According to HSE06, Ca3CdO4 (Pm-3m, No. 221) has a calculated band gap of 2.6 eV. At the r²SCAN+rVV10 level, CsWNSe2 (Pbcm, No. 57) shows a calculated band gap of 1.4 eV. According to HSE06, Na3TeF (Pm-3m, No. 221) has a calculated band gap of 3.3 eV. According to HSE06, GdPaO4 (P4/mmm, No. 123) has a calculated band gap of 3.9 eV. At the r²SCAN level, TaNi (P4/nmm) shows a calculated band gap of 0.0 eV. According to r²SCAN+U, MgAs2O4 (P4_2/mbc, No. 135) has a calculated band gap of 3.4 eV. At the r²SCAN level, Pt17Ge9 (Amm2, No. 38) shows a calculated band gap of 0.0 eV. According to r²SCAN+U, KMnO2 (Cmcm) has a calculated band gap of 2.8 eV. At the HSE06 level, CaCdHf2O6 (P2_1/m, No. 11) shows a calculated band gap of 5.0 eV. According to r²SCAN, beta-TeO2 (Pbca) has a calculated band gap of 2.7 eV. In experiments on it, the optical gap is 3.7 eV (optical absorption). At the r²SCAN+rVV10 level, CdZn2Te3 (Cc, No. 9) shows a calculated band gap of 1.6 eV. At the HSE06 level, Sr2CuSiI (P6_3/mmc, No. 194) shows a calculated band gap of 0.2 eV. According to r²SCAN+rVV10, Nd6Zn5 (Immm) (remark: 4f levels left out) has a calculated band gap of 0.0 eV. At the r²SCAN+rVV10 level, LiPaO3 (R-3) shows a calculated band gap of 3.4 eV. According to HSE06, TaNbO5 (I4_1md, No. 109) has a calculated band gap of 3.1 eV. At the DD-RSH-CAM with spin-orbit coupling level, RuSbS (P21/c) shows a calculated band gap of 1.3 eV. At the HSE06 level, CaBe2N2 (I4/mcm) shows a calculated band gap of 2.8 eV. According to r²SCAN, K4Ta2Se9 (P2/c, No. 13) has a calculated band gap of 2.0 eV. At the HSE06+D3 level, Cd2(OH)SCl (R-3m) shows a calculated band gap of 1.9 eV. At the HSE06 level, Mg4CdS5 (I-4m2) shows a calculated band gap of 3.7 eV. According to DD-r²SCANH with spin-orbit coupling, ZnBeTe2 (Pmc2_1, No. 26) has a calculated band gap of 2.5 eV. At the r²SCANh level, K2NiF4-type Sr2TiO4 shows a calculated band gap of 3.3 eV. As measured, it has a band gap of 3.52 eV (powder, 295 K, diffuse reflectance). At the HSE06 level, GdSb12As10PTe36 (Cm, No. 8) shows a calculated band gap of 0.6 eV. At the r²SCAN+rVV10 level, LiBaInS3 (Imm2, No. 44) shows a calculated band gap of 1.9 eV.